Simulation summary

DFT (PBEsol) gives Cu2GaScO4 (#164) an energy of formation of -1.90 eV per atom. SevenNet-l3i5 (machine-learned potential) predicts that L12 AgCu3 has an energy of formation of 0.08 eV per atom. r2SCAN meta-GGA gives Sc2IrNi2Pt (#15) (applied [001]–[010] shear of +2.25%) a mean distance to the nearest neighbour of 2.580 Å, a shortest distance from Ni to its first shell of neighbours of 2.366 Å and a longest distance from Ni to its first shell of neighbours of 3.058 Å. revTPSS predicts that NaTiS2 (P-3m1) has a volume of 18.0 Å³ per atom. As measured, NaTiS2 (R-3m) has a volume of 17.87 Å³/atom (diffraction). HSE06 hybrid DFT predicts that Sc2FeCo3 (#166) (remark: doubtful: the k-mesh, or the interpolation on it, may be too coarse) has an elastic constant C11 of -3.63 GPa, an elastic constant C12 of 167.5 GPa, an elastic constant C13 of 108.5 GPa, an elastic constant C33 of 62.08 GPa and an elastic constant C44 of -145.5 GPa. HLE17 predicts that Ba2Ni3PtP8 (#115) has a density of states within about 0.4 eV of the Fermi level of 0.367 states/eV per atom. r2SCAN meta-GGA gives distorted 1T-NbTe2 ((100) in-plane biaxial strain of -1.5%, no out-of-plane cell relaxation) a mean distance to the nearest neighbour of 2.742 Å, a shortest distance from Te to its first shell of neighbours of 2.670 Å and a longest distance from Te to its first shell of neighbours of 2.913 Å. SevenNet-l3i5 (machine-learned potential) predicts that Y2Se3 (#148) has an elastic constant C44 of 20.57 GPa, a Poisson's ratio (Hill average) of 0.284, a longitudinal speed of sound in a polycrystal of 3.900 km/s, a transverse speed of sound in a polycrystal of 2.143 km/s and an elastic Debye temperature of 228.1 K. TM predicts that BaCo2Si (Pmmn) has a net moment of 0.72 μB per atom. DFT (PBEsol) predicts that CoSn (#221) has a volume of 15.0 Å³ per atom. rev-vdW-DF2 predicts that WReTe4 (Cmm2) has a density of states within about 0.2 eV of the Fermi level of 0.373 states/eV per atom. HSE06 hybrid DFT predicts that stannite-type Cu2CdGeTe4 has an energy of formation of -0.30 eV per atom. TPSSh predicts that LiAgHgSnS3Te (#8) (remark: doubtful: it includes the strain energy of another functional's geometry) has an energy relative to the P1 order of 39.41 meV/atom. MS-B86bl gives PbSnTe2 (#10) (remark: doubtful: it includes the strain energy of another functional's geometry) an energy relative to the C2/m order of 2.959 meV/atom. HSE06 hybrid DFT predicts that NiRhF6 (#148) (remark: doubtful) has a calculated band gap of 1.86 eV. DFT (PBEsol) gives Fe3CoMnNi (P4mm) (-1.6% biaxial strain in the (001) plane) a strain normal to the (001) plane of 2.924 %. SCAN+rVV10 gives GdPdBi (#216) a density of states within about 0.4 eV of the Fermi level of 0.060 states/eV per atom, a spin polarisation near the Fermi level of 24.58 % and a largest spin moment on one atom of 6.908 μB. rSCAN gives ordered Ga0.5Al0.5Se (#140) an energy of formation of -0.69 eV per atom. HSE06 hybrid DFT gives Lu3SnC (#221) a density of states within about 0.2 eV of the Fermi level of 0.337 states/eV per atom. DFT (PBEsol) predicts that Zr4TiMg5 (P4/mmm) (+1% biaxial strain in the (001) plane) has a volume of 20.7 Å³ per atom. HSE06 hybrid DFT predicts that Cu3Li (#221) has an energy of formation of -0.03 eV per atom. DFT (PBEsol) gives NpAu2Si2 (#139) a volume of 17.9 Å³ per atom. Experiment gives NpAu2Si2 (I4/mmm) a volume of 18.44 Å³/atom (diffraction). DFT (PBEsol) gives NbRu5RhAl5 (#119) a density of states within about 0.4 eV of the Fermi level of 0.513 states/eV per atom, a shear modulus (Hill average) of 117.2 GPa, a Young's modulus (Hill average) of 299.9 GPa, an elastic constant C11 of 387.2 GPa, an elastic constant C12 of 139.4 GPa and an elastic constant C13 of 151.6 GPa. DFT-LDA gives RhPdIn2 (#225) a density of states within about 0.2 eV of the Fermi level of 0.513 states/eV per atom, a mean Fermi velocity of 6.722 10⁵ m/s, a shear modulus (Hill average) of 30.24 GPa, a Young's modulus (Hill average) of 85.71 GPa, an energy relative to the P4/mmm (form 1) structure of 6.62 meV/atom and a Poisson's ratio (Hill average) of 0.417.